Relaxed structures from a DFT study of Br on O's site in MgAl2O4 (Fd-3m)

They can include metastable forms and reference structures, such as a clean host or a free molecule. Learned potentials proposed many of the starting structures, and made any amorphous part.

A periodic cell (Al24BrMg12O47, charge +1), relaxed in r2SCAN with forces of up to 0.16 eV/Å left:
84
Lattice="-8.0847 -4.0424 4.0424 -4.0424 4.0424 8.0847 -4.0424 8.0847 -4.0424" pbc="T T T"
Al -4.047 6.052 -1.992
Al -6.067 8.078 -1.976
O -5.95 6.158 -1.899
O -9.962 3.893 -0.14
O -4.122 6.171 -0.095
O -5.932 7.972 -0.08
Al -2.039 2.062 -0.009
Al -8.052 4.048 0.017
Al -6.013 6.059 -0.004
O -3.906 1.892 0.127
O -6.13 4.162 0.128
O -7.9 5.969 0.125
Mg -11.727 4.458 0.397
Mg -7.045 1.022 1.026
Mg -7.058 9.096 1.011
Br -10.294 5.868 1.829
O -3.906 0.097 1.926
O -10.229 1.918 1.895
O -2.111 1.91 1.926
O -7.896 4.163 1.929
O -6.075 5.966 1.931
Al -4.008 2.017 2.046
Al -6.001 4.038 2.021
Al -7.892 6.079 2.029
O -8.212 -0.086 2.101
O -5.915 2.142 2.12
O -8.234 7.975 2.115
O -12.265 3.893 2.162
O -4.11 3.923 2.151
Mg -9.125 3.084 2.999
Mg -5.045 -1.019 3.069
Mg -5.004 7.092 3.078
O -8.244 -1.869 3.881
O -10.023 -0.086 3.913
O -5.928 3.948 3.941
O -8.22 6.187 3.904
O -10.012 7.974 3.89
Al -8.108 0.032 4.017
Al -6.09 2.052 3.989
O -4.153 2.137 3.963
Al -8.097 8.115 4.027
O -6.19 0.164 4.118
O -8.009 1.947 4.116
Al -12.108 4.048 4.072
Al -4.019 4.037 4.062
O -6.206 8.207 4.125
O -7.989 10.084 4.135
O -10.195 4.163 4.228
O -11.999 5.968 4.224
Al -10.096 6.078 4.232
Mg -7.088 5.056 5.036
Mg -11.099 1.022 5.08
Mg -11.113 9.096 5.067
O -8.007 0.164 5.933
O -6.236 1.955 5.889
O -8 8.207 5.918
Al -6.094 0.154 6.032
Al -8.136 2.053 6.035
O -11.996 4.162 5.994
O -10.194 5.966 6.048
Al -6.076 8.099 6.049
Al -10.104 4.038 6.124
O -3.916 4.164 6.057
Al -12.129 6.06 6.111
O -5.982 6.196 6.142
Al -14.099 8.078 6.058
O -10.005 2.142 6.209
O -8.184 3.949 6.196
O -14.024 6.158 6.174
O -12.204 7.972 6.193
Mg -5.15 2.974 6.974
Mg -9.055 -1.019 7.079
Mg -9.046 7.092 7.12
O -8.162 2.137 7.971
O -9.974 3.924 8.015
O -12.219 6.171 8.002
Al -10.078 2.017 8.117
Al -8.063 4.036 8.105
Al -14.117 6.052 8.077
O -10.198 0.097 8.219
O -11.998 1.893 8.219
O -6.069 4.164 8.208
O -10.199 1.91 10.013
Al -12.133 2.062 10.086

A periodic cell (Al24BrMg12O47, charge -1), relaxed in r2SCAN with forces of up to 0.24 eV/Å left:
84
Lattice="-8.0847 -4.0424 4.0424 -4.0424 4.0424 8.0847 -4.0424 8.0847 -4.0424" pbc="T T T"
Al -3.983 6.121 -2.021
O -5.906 6.17 -1.956
Al -6.062 8.066 -1.983
O -9.876 3.985 -0.16
O -4.084 6.167 -0.158
Al -5.941 5.99 -0.092
O -5.97 7.934 -0.076
Al -2.046 2.015 -0.018
Al -8.007 4.033 -0.042
O -6.085 4.061 0.02
O -7.809 5.909 0.006
O -3.921 1.867 0.11
Mg -11.666 4.446 0.459
Mg -7.086 1.013 1.021
Mg -7.14 8.974 1.157
O -5.821 5.767 1.774
O -3.921 0.065 1.926
O -2.122 1.88 1.912
Al -5.939 3.952 1.941
O -7.821 4.161 1.887
Br -10.181 5.952 1.856
Al -7.65 6.072 1.912
Al -10.118 0.045 2.01
O -10.147 1.938 1.955
O -8.205 -0.114 2.124
Al -4.005 1.963 2.059
O -5.92 2.09 2.121
O -4.061 3.832 2.142
O -12.282 3.993 2.236
O -8.538 8.974 2.495
Mg -9.109 3.176 3.002
Mg -5.132 7.054 3.042
Mg -5.063 -1.03 3.112
O -8.253 -1.9 3.886
O -10.045 -0.118 3.917
O -5.926 3.943 3.889
O -10.136 7.889 3.943
Al -8.024 7.887 3.883
Al -8.126 0.02 4.027
Al -6.121 2.065 4.003
O -4.158 2.096 3.968
O -8.071 1.938 4.073
Al -12.158 4.05 4.087
Al -4.022 4.002 4.056
O -6.195 0.197 4.185
O -12.055 5.937 4.24
O -6.17 8.276 4.165
O -10.257 4.148 4.252
Al -10.149 6.054 4.29
O -8.328 6.109 4.266
O -7.815 10.527 4.314
Mg -11.143 1.002 5.063
Mg -7.061 4.951 5.112
Mg -11.125 9.107 5.071
O -7.98 8.287 5.844
O -8.063 0.189 5.938
O -6.435 2.144 5.862
Al -8.233 2.083 6.011
O -12.072 4.132 6.01
O -3.931 4.155 6.015
Al -6.164 0.32 6.148
Al -10.188 4.036 6.147
O -10.308 5.924 6.106
Al -12.185 6.043 6.116
O -5.988 6.192 6.143
O -12.214 7.953 6.143
Al -14.108 8.076 6.056
O -10.076 2.133 6.209
O -8.299 3.956 6.214
O -14.043 6.176 6.193
Mg -5.026 2.792 6.961
Mg -8.987 7.035 6.966
Mg -9.074 -1.044 7.084
O -8.221 2.123 7.978
O -10.024 3.902 8.035
O -12.236 6.18 8.008
Al -10.125 2.013 8.121
Al -8.085 4.01 8.1
Al -14.117 6.126 8.118
O -10.211 0.1 8.211
O -12.04 1.888 8.207
O -6.107 4.123 8.173
O -10.22 1.916 10.013
Al -12.154 2.034 10.086

A periodic cell (Al24BrMg12O47, atomic moments summing to 0.5 μB), relaxed in r2SCAN with forces of up to 0.15 eV/Å left:
84
Lattice="-8.0847 -4.0424 4.0424 -4.0424 4.0424 8.0847 -4.0424 8.0847 -4.0424" pbc="T T T"
Al -4.003 6.086 -1.956
Al -6.056 8.057 -1.978
O -5.917 6.156 -1.9
O -9.94 3.913 -0.135
O -4.102 6.171 -0.092
O -5.938 7.955 -0.079
Al -2.036 2.015 -0.016
Al -8.037 4.024 -0.009
O -7.858 5.891 0.043
Al -5.99 6.032 -0.018
O -3.902 1.861 0.123
O -6.106 4.107 0.096
Mg -11.753 4.391 0.399
Mg -7.068 1.007 1.035
Mg -7.102 9.015 1.076
Br -10.244 5.957 1.82
O -3.906 0.064 1.925
O -10.18 1.901 1.943
O -2.112 1.878 1.918
O -7.871 4.141 1.913
O -5.955 5.844 1.89
Al -5.966 3.983 1.985
Al -7.783 6.025 1.995
O -8.216 -0.117 2.106
Al -4.002 1.976 2.057
O -5.916 2.108 2.12
O -4.081 3.869 2.14
O -12.252 3.933 2.209
O -8.488 8.788 2.375
Mg -9.133 3.121 2.997
Mg -5.056 -1.025 3.115
Mg -5.056 7.083 3.065
O -8.252 -1.904 3.876
O -10.037 -0.124 3.916
O -5.934 3.944 3.908
O -8.221 6.227 3.9
Al -8.126 0.018 4.019
Al -6.124 2.062 3.995
O -4.156 2.118 3.96
O -10.093 7.956 3.974
Al -8.125 8.156 4.033
O -6.213 0.193 4.149
O -8.069 1.934 4.078
Al -4.022 4.013 4.053
Al -12.127 4.06 4.079
O -6.217 8.235 4.14
O -10.21 4.185 4.229
O -12.024 5.96 4.227
Al -10.119 6.095 4.234
O -7.903 10.272 4.296
Mg -7.093 5.034 5.033
Mg -11.105 0.999 5.076
Mg -11.15 9.132 5.102
O -8.058 0.186 5.937
O -6.407 2.096 5.861
O -7.994 8.228 5.921
Al -8.211 2.088 6.007
O -3.918 4.141 6.045
O -12.024 4.161 6.001
Al -6.165 0.285 6.097
Al -10.143 4.058 6.131
O -10.223 5.965 6.05
Al -12.154 6.058 6.105
O -5.994 6.182 6.135
Al -14.106 8.069 6.061
Al -6.075 8.092 6.055
O -10.052 2.156 6.206
O -8.254 3.982 6.188
O -14.032 6.161 6.185
O -12.217 7.955 6.176
Mg -5.024 2.762 6.914
Mg -9.075 -1.034 7.08
Mg -9.024 7.059 7.088
O -8.205 2.138 7.968
O -10 3.92 8.02
O -12.221 6.161 8.001
Al -10.107 2.019 8.122
Al -8.063 4.016 8.095
Al -14.11 6.074 8.107
O -10.207 0.099 8.215
O -12.022 1.883 8.218
O -6.051 4.11 8.185
O -10.208 1.908 10.019
Al -12.145 2.033 10.089

A periodic cell (Al24BrMg12O47, charge +3, atomic moments summing to 1.8 μB), relaxed in r2SCAN with forces of up to 0.14 eV/Å left:
84
Lattice="-8.0847 -4.0424 4.0424 -4.0424 4.0424 8.0847 -4.0424 8.0847 -4.0424" pbc="T T T"
Al -4.024 6.022 -1.982
O -5.932 6.187 -1.887
O -9.955 3.898 -0.133
O -4.113 6.183 -0.098
O -5.924 7.985 -0.078
Al -2.054 2.063 -0.001
Al -8.033 4.049 0.019
Al -5.998 6.076 0.016
O -3.907 1.886 0.128
O -6.136 4.183 0.136
O -7.933 5.976 0.143
Mg -11.833 4.367 0.291
Mg -7.043 1.017 1.029
Mg -7.062 9.107 1.019
Br -10.366 5.78 1.759
O -3.911 0.1 1.918
O -10.224 1.91 1.901
O -2.119 1.912 1.928
O -7.919 4.185 1.931
O -6.063 5.979 1.931
Al -4.017 2.02 2.044
Al -5.99 4.046 2.035
Al -7.856 6.09 2.048
O -8.208 -0.092 2.104
Al -2.054 0.021 2.07
O -5.929 2.145 2.128
O -4.115 3.922 2.145
O -8.251 7.955 2.11
O -12.257 3.898 2.169
Mg -5.048 -1.009 3.04
Mg -9.11 3.056 3.015
Mg -4.984 7.095 3.082
O -8.248 -1.876 3.876
O -10.02 -0.092 3.917
O -5.933 3.953 3.942
O -8.234 6.181 3.89
O -10.015 7.954 3.874
Al -8.112 0.023 4.013
Al -6.084 2.057 3.994
O -4.158 2.138 3.967
Al -8.093 8.113 4.032
O -6.19 0.127 4.137
O -7.996 1.925 4.128
Al -12.106 4.05 4.091
Al -4.023 4.039 4.051
O -6.208 8.199 4.122
O -7.986 10.104 4.138
O -10.194 4.184 4.206
O -11.982 5.977 4.192
Al -10.076 6.09 4.269
Mg -7.083 5.062 5.042
Mg -11.095 1.017 5.082
Mg -11.106 9.107 5.062
O -7.988 0.127 5.934
O -6.244 1.951 5.881
O -8.002 8.199 5.916
Al -6.089 0.179 6.036
Al -8.131 2.057 6.041
O -11.989 4.183 5.988
Al -10.09 4.046 6.134
O -3.907 4.163 6.086
O -10.193 5.979 6.061
Al -12.108 6.076 6.127
Al -6.069 8.084 6.055
O -9.996 2.145 6.196
O -8.183 3.953 6.192
O -14.011 6.187 6.192
O -5.971 6.191 6.153
O -12.203 7.985 6.201
Mg -5.176 2.965 6.948
Mg -9.085 -1.009 7.077
Mg -9.042 7.095 7.14
O -8.158 2.138 7.967
O -9.979 3.922 8.009
O -12.223 6.183 8.011
Al -10.081 2.02 8.108
Al -8.073 4.04 8.102
Al -14.106 6.022 8.101
O -10.207 0.1 8.214
O -11.996 1.886 8.218
O -6.038 4.162 8.218
O -10.196 1.912 10.005
Al -10.055 0.021 10.07
Al -12.125 2.063 10.071

A periodic cell (Al24BrMg12O47, charge +2, atomic moments summing to 0.9 μB), relaxed in r2SCAN with forces of up to 0.12 eV/Å left:
84
Lattice="-8.0847 -4.0424 4.0424 -4.0424 4.0424 8.0847 -4.0424 8.0847 -4.0424" pbc="T T T"
Al -4.036 6.042 -1.988
Al -6.084 8.096 -1.976
O -5.949 6.174 -1.888
O -9.961 3.897 -0.14
O -4.116 6.179 -0.096
O -5.929 7.978 -0.078
Al -2.041 2.067 -0.013
Al -8.046 4.046 0.02
Al -6.001 6.071 0.011
O -3.904 1.888 0.125
O -6.136 4.181 0.131
O -7.934 5.972 0.145
Mg -11.793 4.416 0.333
Mg -7.045 1.021 1.03
Mg -7.064 9.101 1.015
Br -10.319 5.819 1.805
O -3.908 0.098 1.921
O -10.23 1.919 1.895
O -2.118 1.911 1.925
O -7.897 4.175 1.933
O -6.063 5.974 1.932
Al -4.011 2.02 2.043
Al -5.993 4.037 2.03
O -8.213 -0.085 2.096
O -5.919 2.143 2.123
O -4.112 3.925 2.145
Al -7.859 6.078 2.057
O -8.242 7.954 2.113
O -12.265 3.897 2.164
Mg -5.053 -1.009 3.049
Mg -9.116 3.07 3.008
Mg -4.991 7.098 3.084
O -8.251 -1.875 3.874
O -10.029 -0.085 3.912
O -5.928 3.946 3.942
O -8.216 6.18 3.908
O -10.012 7.954 3.883
Al -8.114 0.024 4.011
Al -6.09 2.046 3.992
O -4.155 2.137 3.963
Al -8.095 8.114 4.03
O -6.192 0.146 4.123
O -8.006 1.937 4.119
Al -12.104 4.046 4.079
Al -4.022 4.037 4.055
O -6.208 8.21 4.121
O -7.99 10.096 4.134
O -10.191 4.174 4.227
O -11.98 5.971 4.191
Al -10.067 6.078 4.265
Mg -7.079 5.048 5.046
Mg -11.094 1.021 5.08
Mg -11.109 9.101 5.061
O -8.001 0.146 5.933
O -6.236 1.944 5.889
O -8.004 8.21 5.916
Al -6.1 0.155 6.025
Al -8.132 2.045 6.035
O -11.993 4.181 5.988
Al -14.1 8.096 6.04
Al -10.094 4.036 6.132
O -3.912 4.165 6.075
O -10.193 5.973 6.061
Al -12.113 6.071 6.123
O -5.985 6.197 6.139
Al -6.072 8.093 6.053
O -10.002 2.142 6.206
O -8.182 3.945 6.196
O -14.013 6.174 6.175
O -12.203 7.978 6.196
Mg -5.165 2.969 6.96
Mg -9.076 -1.009 7.071
Mg -9.041 7.097 7.133
O -8.161 2.136 7.97
O -9.98 3.925 8.013
O -12.221 6.179 8.008
Al -10.081 2.02 8.113
Al -8.07 4.036 8.103
Al -14.112 6.041 8.089
O -10.204 0.098 8.217
O -11.999 1.889 8.221
O -6.05 4.165 8.213
O -10.2 1.911 10.007
Al -12.138 2.068 10.084

A periodic cell (Al52BrMg26O103, charge +1), relaxed in r2SCAN:
182
Lattice="12.1271 4.0424 0 4.0424 0 12.1271 0 -12.1271 4.0424" pbc="T T T"
Mg 9.079 1.003 1.002
O 1.896 -2.113 1.889
O 9.986 -2.116 1.895
O 4.21 0.112 1.899
O 12.213 0.132 1.875
Al 2.013 -4.014 1.999
Al 8.081 -2.022 2.017
Al 6.097 -0.026 2.002
Al 12.098 2.007 2.045
O 3.919 -4.136 2.113
O 6.177 -1.916 2.121
O 7.98 -0.116 2.128
O 10.179 2.116 2.141
Mg 7.064 -5.046 3.019
Mg 3.015 -0.974 3.012
Mg 11.089 -0.982 3.013
O 6.179 -8.197 3.92
O 3.91 -5.929 3.922
O 11.959 -5.918 3.873
O 2.115 -4.116 3.905
O 10.196 -4.121 3.915
O 7.963 -1.906 3.928
O 6.168 -0.102 3.918
O 11.997 2.129 3.946
Al 8.089 -8.085 4.014
Al 1.995 -6.006 4
Al 10.076 -6.018 4.016
Al 4.032 -4.018 4.022
Al 12.109 -4.006 4.021
Al 6.056 -2.014 4.032
Al 8.072 0.001 4.043
O 4.212 -10.207 4.138
O 10.084 -7.968 4.136
O 1.902 -7.897 4.135
O 8.198 -6.183 4.125
O 5.943 -3.924 4.137
O 4.141 -2.108 4.138
O 12.217 -2.089 4.13
Al 10.082 2.019 4.053
O 1.904 0.109 4.214
O 9.976 0.117 4.156
O 8.177 1.914 4.159
Mg 0.39 -11.722 4.429
Mg 5.041 -7.067 5.017
Mg 9.075 -3.021 5.048
Mg 5.042 0.998 5.049
Mg 13.124 1.015 5.055
Br 1.823 -10.291 5.865
O 6.034 -10.21 5.939
O 8.204 -7.977 5.917
O 9.993 -6.17 5.938
O 1.896 -6.08 5.936
O 4.148 -3.917 5.935
O 12.223 -3.86 5.939
O 5.945 -2.126 5.945
Al 4.224 -10.104 6.05
Al 2.007 -7.887 6.047
Al 8.081 -6.061 6.045
Al 6.056 -4.042 6.043
Al 12.08 -1.974 6.037
O 8.167 0.117 5.954
O 9.966 1.916 5.958
O 3.9 -8.212 6.149
Al 10.078 -8.09 6.089
O 6.163 -5.964 6.149
Al 4.04 -2.014 6.054
Al 10.074 0.01 6.064
Al 14.129 4.017 6.103
O 11.956 -8.239 6.192
O 7.964 -4.162 6.154
O 2.126 -1.921 6.176
O 10.187 -1.897 6.159
O 3.917 -0.107 6.186
O 11.985 -0.091 6.161
Mg 7.109 -9.072 7.078
Mg 11.142 -5.059 7.054
Mg 3.043 -5.014 7.069
Mg 7.063 -1.014 7.072
O 3.899 -10.006 7.942
O 2.107 -8.215 7.94
O 10.192 -8.193 7.99
O 7.96 -5.971 7.953
O 6.163 -4.167 7.95
O 3.918 -1.916 7.983
O 12 -1.91 7.952
O 10.191 -0.114 7.966
Al 4.03 -8.081 8.074
Al 12.109 -8.089 8.106
Al 6.053 -6.069 8.062
Al 8.081 -4.055 8.065
Al 10.092 -2.03 8.066
Al 4.029 -0.014 8.094
Al 12.096 -0.006 8.066
Al 14.122 1.993 8.057
O 5.93 -7.986 8.173
O 4.131 -6.183 8.17
O 9.993 -3.948 8.173
O 8.186 -2.146 8.175
O 5.93 0.102 8.2
O 14.01 0.093 8.17
O 12.209 1.902 8.165
Al 2.009 -10.106 8.269
O 12.225 -6.169 8.256
Mg 9.073 -7.068 9.103
Mg 5.058 -3.045 9.073
Mg 13.106 -3.032 9.082
Mg 9.088 1.019 9.077
O 13.98 1.858 9.936
O 4.125 -7.982 9.975
O 12.222 -7.979 10.026
O 5.931 -6.177 9.976
O 8.184 -3.948 9.975
O 9.989 -2.148 9.973
O 12.206 0.092 9.97
Al 8.059 -10.102 10.106
Al 6.043 -8.087 10.098
O 14.029 -6.174 10.08
Al 4.026 -6.06 10.09
Al 12.083 -6.072 10.144
Al 10.093 -4.051 10.092
Al 8.089 -2.036 10.082
Al 6.096 -0.011 10.075
Al 14.112 -0.029 10.074
O 4.144 0.111 10.085
Al 12.097 2.008 10.064
O 6.143 -9.995 10.215
O 7.946 -8.191 10.213
O 10.189 -5.957 10.225
O 12.006 -4.158 10.214
O 3.909 -4.14 10.193
O 6.185 -1.931 10.18
O 14.242 -1.919 10.196
O 7.992 -0.116 10.194
O 10.213 2.138 10.191
Mg 15.043 2.933 11
Mg 11.08 -9.095 11.119
Mg 7.055 -5.054 11.1
Mg 11.103 -1.03 11.093
Mg 3.04 -9.075 11.155
O 7.95 -9.992 12.015
O 6.141 -8.193 12.01
O 14.251 -8.216 12.045
O 3.916 -5.942 11.994
O 11.987 -5.947 12.027
O 10.2 -4.148 12.008
O 7.991 -1.918 11.997
O 6.194 -0.156 11.954
O 14.245 -0.094 11.989
O 12.041 2.137 11.982
Al 6.05 -10.103 12.129
Al 8.058 -8.08 12.129
Al 10.077 -6.055 12.131
Al 4.021 -4.028 12.099
Al 12.108 -4.032 12.122
Al 6.091 -2.036 12.095
Al 14.132 -2.013 12.115
Al 8.106 -0.004 12.106
Al 10.142 2.015 12.087
O 9.969 -7.968 12.238
O 8.167 -6.168 12.235
O 5.924 -3.913 12.207
O 14.023 -3.917 12.228
O 12.227 -2.125 12.226
O 4.137 -2.034 12.219
O 10.023 0.111 12.22
O 4.136 -10.236 12.251
Mg 13.118 -7.063 13.122
Mg 5.043 -7.047 13.123
Mg 9.097 -3.028 13.132
O 5.944 -10.216 14.038
O 8.169 -7.969 14.044
O 9.976 -6.168 14.038
O 12.224 -3.923 14.03
Al 4.021 -10.064 14.123
Al 10.089 -8.077 14.14
Al 8.066 -6.052 14.141
Al 14.13 -4.021 14.131
O 3.919 -8.164 14.235
O 12.021 -8.198 14.242
O 6.154 -5.917 14.232
O 14.23 -5.928 14.224
Mg 7.054 -9.098 15.183

A periodic cell (Al52BrMg26O103, charge -1), relaxed in r2SCAN with forces of up to 0.13 eV/Å left:
182
Lattice="12.1271 4.0424 0 4.0424 0 12.1271 0 -12.1271 4.0424" pbc="T T T"
Mg 9.049 1.016 1.029
O 6.334 1.706 1.742
O 10.007 -2.163 1.901
O 1.93 -2.09 1.91
Al 6.168 -0.104 1.947
O 4.296 0.125 1.872
O 12.228 0.159 1.902
Al 2.043 -4.002 2.012
Al 8.117 -2.077 2.037
O 3.945 -4.148 2.118
O 6.213 -1.966 2.127
O 8.057 -0.214 2.136
Al 12.121 2.023 2.078
O 10.192 2.116 2.151
Mg 7.074 -5.082 3.039
Mg 11.053 -0.954 2.983
Mg 3.071 -0.926 3.01
O 6.241 -8.221 3.874
O 3.927 -5.95 3.929
O 11.981 -5.93 3.881
O 10.205 -4.154 3.907
O 2.133 -4.101 3.887
O 7.976 -1.934 3.946
O 6.185 -0.124 3.906
O 4.327 -10.308 3.985
Al 8.114 -8.096 3.997
Al 1.974 -5.987 3.998
Al 10.1 -6.041 4.025
Al 4.057 -4.052 4.036
Al 12.115 -4.005 4.016
Al 6.074 -2.035 4.042
Al 8.068 0.001 4.037
O 12.002 2.123 3.968
O 10.101 -7.976 4.146
O 8.228 -6.199 4.128
O 5.967 -3.94 4.14
O 4.165 -2.122 4.131
O 12.146 -2.097 4.06
O 8.145 1.934 4.14
Al 10.064 2.032 4.054
O 1.888 -7.861 4.151
O 1.921 0.11 4.222
O 9.958 0.132 4.16
Mg 0.48 -11.678 4.51
Mg 9.094 -3.05 5.042
Mg 5.002 -7.238 5.146
Mg 5.06 1.007 5.051
Mg 13.141 0.988 5.066
Br 1.952 -10.196 5.875
Al 4.498 -10.025 5.926
O 8.216 -7.995 5.917
O 10.008 -6.184 5.948
O 1.676 -5.91 5.862
O 4.164 -3.943 5.939
O 12.171 -3.832 5.925
O 5.966 -2.149 5.946
Al 6.072 -4.078 6.048
Al 4.065 -2.043 6.046
Al 11.997 -1.93 5.978
O 8.15 0.126 5.953
O 9.939 1.934 5.958
Al 10.084 -8.096 6.101
Al 1.929 -7.732 6.127
Al 8.08 -6.084 6.057
O 7.993 -4.179 6.148
Al 10.043 0.038 6.077
O 11.917 -0.048 6.15
Al 14.15 4.002 6.101
O 11.977 -8.23 6.221
O 6.192 -5.973 6.169
O 2.155 -1.937 6.162
O 10.145 -1.877 6.158
O 3.95 -0.13 6.184
O 3.595 -7.242 6.453
Mg 6.979 -9.057 7.021
Mg 3.12 -5.236 7.001
Mg 11.173 -5.075 7.06
Mg 7.073 -1.033 7.074
O 11.982 -1.905 7.942
O 1.993 -8.221 8.01
O 10.198 -8.196 8.001
Al 4.051 -8.031 8.047
O 7.995 -5.964 7.971
O 6.227 -4.141 7.959
O 3.959 -1.938 7.969
O 10.19 -0.112 7.973
Al 12.134 -0.021 8.043
Al 14.18 1.941 8.031
Al 12.127 -8.093 8.122
Al 6.083 -6.033 8.132
Al 8.114 -4.064 8.058
Al 10.098 -2.029 8.07
Al 4.057 -0.033 8.086
O 14.067 0.039 8.136
O 12.262 1.881 8.134
O 3.85 -9.924 8.178
O 10.016 -3.958 8.172
O 8.206 -2.159 8.174
O 5.952 0.09 8.205
Al 2.027 -10.073 8.311
O 5.967 -7.917 8.256
O 12.223 -6.197 8.271
O 4.245 -5.982 8.389
Mg 9.07 -7.084 9.117
Mg 5.06 -3.09 9.075
Mg 13.093 -2.996 9.123
Mg 9.093 1.008 9.097
O 12.257 0.081 9.941
O 14.041 1.847 9.905
O 12.229 -8.007 10.036
O 4.156 -7.915 10.037
O 8.213 -3.956 9.983
O 10.009 -2.169 9.968
Al 12.167 2.011 10.017
Al 8.043 -10.088 10.099
Al 6.053 -8.057 10.14
O 6.016 -6.156 10.091
O 13.996 -6.201 10.134
Al 10.111 -4.066 10.092
Al 8.099 -2.059 10.077
Al 6.111 -0.032 10.079
Al 14.157 -0.036 10.068
O 4.17 0.092 10.079
O 10.292 2.117 10.129
O 6.153 -9.988 10.24
O 7.963 -8.194 10.25
Al 12.091 -6.095 10.155
Al 4.088 -6.028 10.177
O 10.197 -5.972 10.236
O 12.009 -4.168 10.228
O 6.189 -1.957 10.187
O 14.259 -1.906 10.24
O 7.998 -0.169 10.163
O 3.926 -4.089 10.283
Mg 11.181 -1.083 11.044
Mg 15.069 2.931 11.015
Mg 3.075 -9.09 11.12
Mg 11.09 -9.121 11.125
Mg 7.108 -5.024 11.165
O 12.132 2.125 11.901
O 7.963 -10.005 12.029
O 14.287 -8.246 12.036
O 11.991 -5.963 12.037
O 10.213 -4.164 12.014
O 8.003 -1.949 11.996
O 6.233 -0.164 11.959
O 14.242 -0.086 12.031
Al 10.244 1.944 12.003
Al 6.071 -10.109 12.146
O 6.164 -8.206 12.052
Al 10.089 -6.069 12.146
O 3.926 -5.921 12.058
Al 12.13 -4.059 12.127
Al 4.018 -3.996 12.146
Al 6.108 -2.033 12.108
Al 14.15 -2.02 12.133
Al 8.163 -0.038 12.079
O 10.072 -0.001 12.14
Al 8.075 -8.094 12.155
O 9.989 -7.982 12.244
O 5.94 -3.896 12.242
O 14.05 -3.948 12.228
O 12.252 -2.166 12.233
O 4.157 -10.251 12.253
O 8.194 -6.18 12.268
O 4.159 -2.002 12.257
Mg 5.059 -7.053 13.146
Mg 13.163 -7.072 13.091
Mg 9.117 -3.045 13.136
O 10 -6.183 14.041
O 12.247 -3.966 14.037
O 5.97 -10.229 14.059
Al 4.048 -10.092 14.131
Al 10.127 -8.088 14.141
O 8.194 -7.992 14.059
Al 14.16 -4.061 14.124
O 3.94 -8.198 14.232
O 12.074 -8.197 14.205
Al 8.088 -6.076 14.179
O 14.26 -5.96 14.224
O 6.167 -5.91 14.234
Mg 7.083 -9.101 15.245
